At the r2SCAN meta-GGA level, Lu4Ti3O12 (R-3, #148) (under an applied pressure of 16 GPa) shows a length of lattice vector a of 5.302 Å, a lattice parameter c of 24.00 Å, a D_calc of 8.829 g/cm³, a mean nearest-neighbour (NN) spacing of 1.952 Å, a minimum first-shell distance around O of 1.875 Å and a longest O bond length in the first coordination shell of 2.183 Å.

According to PET-OMAD-S (machine-learned potential), Hf3Zr2TiN6 (C2/m, #12) (+2.4% strain applied along the [001] axis) has a volume per atom of 11.3 Å³/atom.

At the r2SCAN meta-GGA level, CsKMgTe2 (P-4m2, #115) shows a conduction-band effective mass of 0.27 m_e.

According to r2SCAN meta-GGA, a sheet of HfSnS2Se2 (+1% uniaxial strain in its plane, at right angles to a shortest lattice vector) has an energy difference ΔE with respect to the unstrained lattice of 0.664 meV per atom and a 2D uniaxial stress σ (positive in tension) of 0.564 N/m.

According to GFN1-xTB (tight binding), TiO2 (P3221, #154) has a lowest zone-centre optic mode frequency (negative when imaginary) of 37.67 cm^-1.

According to DFT (PBE), hcp Ta (P63/mmc) has an electronic density of states near the Fermi level (within about 0.2 eV) of 1.291 states/eV per atom and a ⟨vF⟩ of 4.805 10⁵ m/s.

At the DFT (PBE) level, NbVO5 (Cm) (+3% biaxial strain in the (001) plane) (remark: doubtful) shows a conduction-band effective mass of 0.96 m_e.

According to DFT (PBE), AgIn2N (P4/mmm, #123) (remark: doubtful: it includes the strain energy of another functional's geometry) has an E_form of 0.75 eV/atom.

According to SevenNet-l3i5 (machine-learned potential), BaRuBi2 (I4/mmm, #139) has an E_form of -0.35 eV/atom.

At the DFT (PBEsol) level, AgCuSn8 (C222) shows a volume per atom of 24.1 Å³/atom.

According to SevenNet-l3i5 (machine-learned potential), CuAlO2 (R3m, #160) (remark: without LO-TO splitting) has a highest phonon wavenumber at q = 0 (without LO–TO splitting) of 719 cm^-1. Experiment gives CuAlO2 (delafossite, R-3m) a highest zone-centre phonon of 767 cm⁻¹ (powder, Raman spectroscopy).

According to DFT (PBE), GeSiO4 (P63mc, #186) has a theoretical Eg of 4.24 eV.

According to DFT (PBE), NiGe (Pm-3m, #221) has a volume per atom of 13.2 Å³/atom. In the lab, NiGe (Pnma) shows a volume of 13.40 Å³/atom (diffraction).

According to PET-MAD-S 1.6 (machine-learned potential), Rb2CuBiF6 (P4/mmm, #123) has an E_form of -2.41 eV/atom.

At the r2SCAN meta-GGA level, Ba2AgO6I (Fm-3m, #225) (under an applied pressure of 6 GPa) (remark: doubtful: the gap is so narrow that the bands may be crossed or inverted) shows a theoretical Eg of 0.11 eV.

At the HSE06 hybrid DFT level, Mn2ZrTiO6 (R3, #146) (remark: not the ground state) shows a maximum local spin moment of 4.550 Bohr magnetons.

At the non-SCC DFTB (tight binding) level, orthorhombic tridymite (SiO2) (C2221, #20) (+0.8% strain applied along the [100] axis) (remark: without LO-TO splitting) shows a highest phonon wavenumber at q = 0 (without LO–TO splitting) of 1241 cm^-1. Experiment gives unstrained SiO2 (P42/mnm) a highest zone-centre phonon of 966.2 cm⁻¹ (Raman).

At the PET-MAD-S 1.6 (machine-learned potential) level, PtBi2 (P31m, #157) shows an E_form of -0.22 eV/atom.

According to r2SCAN meta-GGA, Sc5Al3N8 (R-3m, #166) (under an applied pressure of 4 GPa) has a theoretical Eg of 0.78 eV.

According to MACE-MPA-0 (machine-learned potential), Mg4GeSnO8 (P3m1, #156) has a polycrystalline shear modulus in the Voigt-Reuss-Hill approximation of 38.26 GPa, an isotropic Young's modulus in the Voigt–Reuss–Hill (VRH) scheme of 102.1 GPa, an elastic modulus C11 of 140.9 GPa, an elastic modulus C12 of 79.47 GPa, an elastic modulus C13 of 56.32 GPa and an elastic modulus C33 of 285.8 GPa.

At the MACE-MPA-0 (machine-learned potential) level, Y2Fe5Ni5 (Amm2, #38) ((001) in-plane biaxial strain of +1%) shows a volume per atom of 14.5 Å³/atom.

At the MEAM (force field) level, Fe2CoMn (R-3m, #166) shows a lowest zone-centre optic mode frequency (negative when imaginary) of 80.62 cm^-1.

At the PET-OMAD-S (machine-learned potential) level, Cd7S6Se (R3m) shows an elastic modulus C44 of 13.78 GPa.

At the PBEsol+D3(BJ) level, Na2LiF3 (P-3m1, #164) (under biaxial strain of +2% in the (0001) plane, other dimensions fixed) shows a theoretical Eg of 6.62 eV.

According to DFT-LDA, Chevrel-type LuMo6S8 ((0001) in-plane biaxial strain of -1.2%) has an energy difference ΔE with respect to the unstrained lattice of 2.604 meV per atom and an average in-plane stress (tensile positive) of -1.981 GPa.

According to DFT (PBE), CrRh3 (Pm-3m, #221) has a D_calc of 10.94 g/cm³, a mean nearest-neighbour (NN) spacing of 2.685 Å, a length of lattice vector a of 3.797 Å and a mean distance d_avg of the 12 nearest atoms from the Rh site of 2.685 Å.

At the HSE06 hybrid DFT level, a 2D slab of ZrSnP2Cl2 shows a theoretical lowest direct band-gap energy E_dir of 1.427 eV.

According to DFT (PBEsol), SrCaRu2O6 (Amm2, #38) (-1% strain applied along the [010] axis) has a length of lattice vector a of 7.319 Å, a lattice parameter b of 3.149 Å, a lattice parameter c of 9.846 Å, a D_calc of 6.232 g/cm³, a mean nearest-neighbour (NN) spacing of 2.064 Å and a minimum first-shell distance around O of 1.934 Å.

According to DFT-LDA, Ta2MoCd (Fm-3m) (remark: doubtful) has a D(EF) of 0.227 states/eV per atom.

At the DFT (PBE) level, Au7Ag3Sn2Bi3 (P3m1, #156) shows an electronic density of states near the Fermi level (within about 0.4 eV) of 0.358 states/eV per atom.

At the SevenNet-l3i5 (machine-learned potential) level, SnZrO3 (P4mm, #99) shows a volume per atom of 15.1 Å³/atom.

At the r2SCAN meta-GGA level, CrP (P-6m2, #187) shows an electronic density of states near the Fermi level (within about 0.2 eV) of 0.470 states/eV per atom and a ⟨vF⟩ of 4.289 10⁵ m/s.